DFT results

We ran r2SCAN on Co2Pt4AuCu (P4mm) (+3% biaxial strain in the (110) plane) and found that its volume per atom is 14.4 Å³/atom. When C5H5N3O (P-1) is measured, the volume is 9.55 Å³/atom (10 K, diffraction). We ran rVV10 on C$_5$H$_5$N$_3$O (#2) and found that its volume per atom is 9.3 Å³/atom. When Rb3RhO4 (I4/mmm) (-2% uniaxial strain along [100]) is calculated with r2SCAN, the volume per atom is 19.5 Å³/atom. When Ca4Ti3O10 (I4/mmm) is calculated with PBEsol, the volume per atom is 11.7 Å³/atom.